First-principles data

Crystal & Symmetry & System & lab value & Theory & Volume [Å³/atom] \\
\hline
Tl2HgSnSe4 & #121 & - & - & HSE06+D3 & 27 \\
SrNiMnO4 & #11 & - & - & r2SCAN & 12 \\
LiNbB4 & #191 & - & - & r2SCAN & 9 \\
NaEuCl3 & R3c & - & - & r²SCAN+rVV10 & 28 \\
Ba2NbO3N & Cmcm & - & - & r2SCAN & 16 \\
Co2RhS4 & #74 & - & - & r2SCAN & 16 \\
ZnIn2Te4 & #82 & - & - & r²SCANh & 34 \\
RbAlS2 & #122 & - & - & r²SCAN+rVV10 & 26 \\
Li3YSc2Si3 & #38 & - & - & PBE & 18 \\
Rb2Pt & #194 & - & - & r²SCAN+rVV10 & 32 \\
ZnBeGa2Te5 & #1 & ISPIN = 1 & - & r2SCAN & 29 \\
Mn3O4 & C2/c & - & Mn3O4 (I41/amd): volume 11.21 Å³/atom (diffraction) & r²SCAN+U & 12 \\
CsYbBr3 & #62 & - & - & r²SCAN+rVV10 & 36 \\
ordered KSn0.5Ge0.5F3 & #6 & - & - & rev-vdW-DF2 & 19 \\
chalcopyrite MgSiP2 & - & - & volume 20.65 Å³/atom (diffraction) & r²SCAN+rVV10 & 21 \\
ThS2 & P63mc & - & ThS2 (Pnma): volume 22.29 Å³/atom (diffraction) & r²SCAN+rVV10 & 29 \\